Computed values

formula	space group	case	method	volume [Å³ per atom]	measured
TiMnTe4	P-3m1, #164	-	BEEF-vdW	28.2	-
A-type yttrium oxide	P-3m1, #164	-2.4% uniaxial strain along [1-100]	HSE06	13.4	unstrained Y2O3 (Ia-3): volume 14.87 Å³/atom (diffraction)
Ga4N2PAs	Cm, #8	-	MACE-MPA-0 (machine-learned potential)	16.7	-
B8 aluminum arsenide	-	+2% biaxial strain in the (0001) plane	LDA	18.2	unstrained AlAs (F-43m): volume 22.67 Å³/atom (diffraction)
Al2STe2	Imm2, #44	-	r2SCAN	29.6	-
Sc3RuIr2Al3	P-62m, #189	-1.2% uniaxial strain along [0001]	r2SCAN	16.6	-
Ca2Ni2O5	P4/mmm, #123	+2.4% biaxial strain in the (110) plane	HSE06	11.3	-
C4H6N2S2Ge	Pmmn, #59	-	r²SCAN+D3(BJ)	13.1	-
MgZn6S6Se	R3m, #160	at 0.5 GPa	PET-OMat-S (machine-learned potential)	20.9	-
layered perovskite Sr2VO4	-	-	r2SCAN	13.1	volume 13.22 Å³/atom (diffraction)
Cd6SSeTe4	P-3m1, #164	-	vdW-DF2	29.6	-
WGeO4	P4/mmm, #123	at 6 GPa	PBEsol	9.3	-
InTe2	P-3m1	-	MACE-MPA-0 (machine-learned potential)	30.8	-
TiCr5In2	P-4m2, #115	-	r2SCAN	14.3	-
MgTiAg4	Cmmm, #65	+1.5% uniaxial strain along [100]	PBEsol	16.8	-
monoclinic strontium carbide	-	-	r2SCAN	19.3	volume 19.25 Å³/atom (diffraction)